Calculations on a Si-for-N substitution (Si_N) (site 2 of 6) in Ga₇AlN₈ in Cm, monoclinic (1 out of 24) with r²SCAN yield an a of 10.47 Å, a cell length b of 6.428 Å, a unit-cell edge length c of 7.609 Å, a ⟨d⟩ from the doped site to its 4 NNs of 2.248 Å and a relative change in volume per atom of 3.204 %.

With GGA-PBEsol, we obtain for Zr4TaC5 in I4/mmm an a of 3.267 Å, a unit-cell edge length c of 23.07 Å, a mass density of 8.169 g/cm³, an average distance from each atom to its closest neighbor of 2.272 Å and a minimum distance between any two atoms of 2.215 Å.

Calculations on VReB4 in P-6m2 with GGA-PBEsol yield an a of 2.853 Å and a unit-cell edge length c of 7.505 Å.

With GGA-PBE, we obtain for InGaPSb in R3m, rhombohedral an a of 4.286 Å and a unit-cell edge length c of 21.43 Å.

With GGA-PBE, we obtain for a Sn-for-Bi substitution (Sn_Bi) in Al₅Sb₄Bi in I-4m2, tetragonal (1 out of 5) an a of 4.420 Å, a unit-cell edge length c of 31.37 Å, a ⟨d⟩ from the doped site to its 4 NNs of 2.663 Å and a relative change in volume per atom of -0.255 %.

With r²SCAN, we obtain for In₂Ga₃As₄Sb in R3m, rhombohedral an a of 4.202 Å, a unit-cell edge length c of 51.53 Å, a mass density of 5.438 g/cm³, an average distance from each atom to its closest neighbor of 2.507 Å and a minimum distance between any two atoms of 2.443 Å.

Calculations on half-Heusler LuNiSb with GGA-PBEsol yield an a of 6.183 Å. Experiment gives it a = 6.219 Å (diffraction).

Calculations on Cd₂SnGeO₆ in R3, rhombohedral with GGA-PBE yield an a of 5.471 Å and a unit-cell edge length c of 13.68 Å.

Calculations on tetragonal PbO with PBE+D3(BJ) yield an a of 4.034 Å, a unit-cell edge length c of 4.994 Å, a mass density of 9.120 g/cm³, an average distance from each atom to its closest neighbor of 2.341 Å and a mean bond length at the Pb site for 4-fold coordination of 2.341 Å. Measurements on PbO (P4/nmm) find a = 3.947 Å (litharge (red, α, B10 type)) and a density of 9.3 g/cm³ (litharge (tetragonal)).

Calculations on a Sb-for-Si substitution (Sb_Si) in α-MoSi₂ in I4/mmm, tetragonal (1 out of 18) with GGA-PBE yield an a of 3.248 Å, a unit-cell edge length c of 7.942 Å, a ⟨d⟩ from the doped site to its 10 NNs of 2.715 Å and a relative change in volume per atom of 2.803 %.

With GGA-PBEsol, we obtain for a sheet of Ta₂PdS₆ an a of 3.233 Å, a cell length b of 18.02 Å and a thickness t measured between outermost atomic centres of 3.654 Å.

Calculations on a Ge-for-In substitution (Ge_In) (site 2 of 2) in ScInN₂ in P-3m1, trigonal (1 out of 9) with GGA-PBE yield an a of 3.252 Å, a unit-cell edge length c of 15.87 Å, a ⟨d⟩ from the doped site to its 6 NNs of 2.131 Å and a relative change in volume per atom of -1.373 %.

Calculations on TiO₂ in P3₂21, trigonal with GGA-PBEsol yield an a of 5.708 Å, a unit-cell edge length c of 6.270 Å, a mass density of 2.249 g/cm³, an average distance from each atom to its closest neighbor of 1.807 Å and a minimum distance between any two atoms of 1.807 Å. Measurements on TiO2 (phase not stated) find a density of 4.2 g/cm³ (300 K).

With r²SCAN, we obtain for a Zn-for-Cu substitution (Zn_Cu) (site 1 of 2) in Cu₄InGa₃O₈ in P2/m, monoclinic (1 out of 8) an a of 5.334 Å, a cell length b of 3.051 Å, a unit-cell edge length c of 11.52 Å, a ⟨d⟩ from the doped site to its 2 NNs of 1.917 Å and a relative change in volume per atom of 1.276 %.

With GGA-PBEsol, we obtain for a Zn-for-Co substitution (Zn_Co) (next to 8 Co and 4 Mn) in MnCo₆Pt in P4/mmm, tetragonal (doped with 4.17% zinc) an a of 3.553 Å, a unit-cell edge length c of 7.079 Å, a ⟨d⟩ from the doped site to its 12 NNs of 2.531 Å and a relative change in volume per atom of 2.188 %.

With r²SCAN, we obtain for GeSi2N4 in R3m an a of 5.573 Å and a unit-cell edge length c of 13.72 Å.

Calculations on rock-salt YSb in Fm-3m with GGA-PBE yield an a of 6.203 Å, a mass density of 5.862 g/cm³, an average distance from each atom to its closest neighbor of 3.102 Å and a mean bond length at the Sb site for 6-fold coordination of 3.102 Å. Measurements on it find a = 6.163 Å (rock salt, powder XRD refinement) and a density of 5.97 g/cm³ (298 K).

Calculations on RuCuAl4 in I422 with GGA-PBEsol yield an a of 5.945 Å and a unit-cell edge length c of 5.117 Å.

Calculations on SrNb₃O₆ in R3m, rhombohedral with r²SCAN yield an a of 12.10 Å, a unit-cell edge length c of 2.832 Å, a mass density of 6.417 g/cm³, an average distance from each atom to its closest neighbor of 2.120 Å and a mean bond length at the Sr site for 8-fold coordination of 2.625 Å.

Calculations on TaTiN₂ in P4/mmm, tetragonal with LDA yield an a of 3.024 Å, a unit-cell edge length c of 4.259 Å, a mass density of 10.95 g/cm³, an average distance from each atom to its closest neighbor of 2.130 Å and a mean bond length at the N site for 6-fold coordination of 2.135 Å.

Calculations on Heusler LiPd₂Ga in Fm-3m, cubic with GGA-PBEsol yield an a of 5.968 Å, a mass density of 9.045 g/cm³, an average distance from each atom to its closest neighbor of 2.584 Å and a minimum distance between any two atoms of 2.584 Å.

With GGA-PBEsol, we obtain for a (100) film of ThAgPO (thickness: approx. 8 Å, indexing: ordered cell) an a of 3.950 Å, a cell length b of 8.591 Å, an average distance from each atom to its closest neighbor of 2.387 Å and a thickness t measured between outermost atomic centres of 5.991 Å.

Calculations on Ni₃Sn in Pmmn, orthorhombic with GGA-PBEsol yield an a of 4.207 Å, a cell length b of 5.257 Å, a unit-cell edge length c of 4.493 Å, a mass density of 9.855 g/cm³, an average distance from each atom to its closest neighbor of 2.524 Å and a minimum distance between any two atoms of 2.501 Å.

With r²SCAN, we obtain for a Ba-for-Sr substitution (Ba_Sr) in Sr₂InAl₇ in C222, orthorhombic (doped with 25% barium) an a of 6.440 Å, a cell length b of 11.24 Å, a unit-cell edge length c of 6.438 Å, a ⟨d⟩ from the doped site to its 16 NNs of 3.564 Å and a relative change in volume per atom of 1.251 %.